First-principles data

## α-germanium(II) telluride (R3m), neutral Te vacancy, 32-atom cell
DFT (PBE) results
avg. 1NN radial relaxation around the defect (+ outward, − inward): -0.338 Å
maximum atomic displacement in the host lattice: 0.405 Å

## tungstenite (tungsten(IV) sulfide) (P63/mmc), nanosheet, 4 layers
HSE06@PBE results
ionization potential (IP): 5.32 eV
experimental value: WS2 (R3m): ionisation energy 5.74 eV (film, 1 layer)

## TiNb2CN2 (Imm2), Hf substituting for Nb (site 1 of 2), 25% Hf
DFT (PBEsol) results
density of states within about 0.4 eV of the Fermi energy: 0.375 states/eV per atom

## NaLi3PbO4 (P-1)
DFT (LDA) results
me*: 0.36 m_0

## CdSiO3 (R32)
HSE06@PBE results
calculated largest gap near EF: 3.188 eV
calculated energy gap between occupied and unoccupied states: 3.188 eV
experimental value: CdSiO3 (P21/c): band gap 5.1 eV (powder, 10 K, synchrotron UV-VUV luminescence excitation edge)

## BiSb5Se2Te7 (Cm), nanosheet, 2 layers
rev-vdW-DF2 results
me*: 0.10 m_0

## hafnon (hafnium(IV) silicate), (110) face, 11.6 Å film
r2SCAN+D3(BJ)-ATM results
specific surface energy: 1.65 J/m2

## Ge3Si (P-1), In replacing Si, 1 in 8
DFT (r2SCAN) results
lattice constant a: 3.996 Å
length of lattice vector b: 6.912 Å
c: 6.894 Å
average distance from the impurity site to the 4 nearest atoms: 2.563 Å
per-atom volume change ΔV/V0: 1.908 %

## InGaAlAs3 (Imm2), (010) face, 4.2 Å film
DFT (PBEsol) results
calculated band gap: 1.31 eV

## rocksalt cadmium monoxide, neutral interstitial Cu atom, 32-atom cell, O-rich
DFT (PBE) results
formation enthalpy: 2.47 eV

## Ge2PBr, Te replacing Br in a sheet, 25% Te
DFT (PBE) results
E_vac − EF: 5.21 eV

## Heusler Co2MnSi (Fm-3m)
DFT (r2SCAN) results
remark: doubtful: the average over energy may be far from the value at the Fermi level itself, and can even change the other way
spin polarization near the Fermi level: 91.59 %